| Compound | Symmetry | measured | Functional | Volume [Å³ per atom] |
|---|---|---|---|---|
| zinc-blende Ge0.5Si0.5 | - | - | DFT (r2SCAN) | 21 |
| ZnPt2RhMg2Y3 | #38 | - | DFT (r2SCAN) | 20 |
| ZrFeKSe3 | #11 | - | r²SCAN+rVV10 | 25 |
| Au2CuPd2 | #12 | - | DFT (r2SCAN) | 15 |
| ZnNiZr4 | #97 | - | DFT (r2SCAN) | 19 |
| AgGd3O6 | #2 | - | DFT (r2SCAN) | 14 |
| Rb2GeP2 | #72 | - | r²SCAN+rVV10 | 30 |
| RuAs4 | #14 | - | DFT (r2SCAN) | 19 |
| Ni3CuS8 | #148 | - | DFT (r2SCAN) | 15 |
| GaMg2Ca | #129 | - | DFT (r2SCAN) | 25 |
| Cs2MnGaH6 | P-3m1 | - | DFT (r2SCAN) | 16 |
| NbS3 | #14 | - | r²SCAN+rVV10 | 19 |
| Rb3EuV2O8 | P-3m1 | - | DFT (r2SCAN) | 18 |
| Bi3Au4Sb | #221 | - | r²SCAN+rVV10 | 24 |
| Ir4NiY2Ge3 | #115 | - | DFT (r2SCAN) | 17 |
| Mg2Zn | P-62m | - | DFT (r2SCAN) | 19 |
| Ir2Sm3Si2 | #63 | volume 20.58 Å³/atom (diffraction) | DFT (r2SCAN) | 21 |
| Be2BO3Br | #167 | - | DFT (r2SCAN) | 13 |
| Ba4LuIr3O12 | R-3m | - | DFT (r2SCAN) | 14 |
| Zn16IrY2 | #160 | - | DFT (r2SCAN) | 15 |
| C7H9CuMo3N5O10 | #11 | - | r²SCAN+rVV10 | 11 |
| ZnAgSb | #39 | - | DFT (r2SCAN) | 23 |
| Ti3Ni2Rh | P4/mmm | - | DFT (r2SCAN) | 14 |
| Na5CoO2Te | P4/mmm | - | DFT (r2SCAN) | 20 |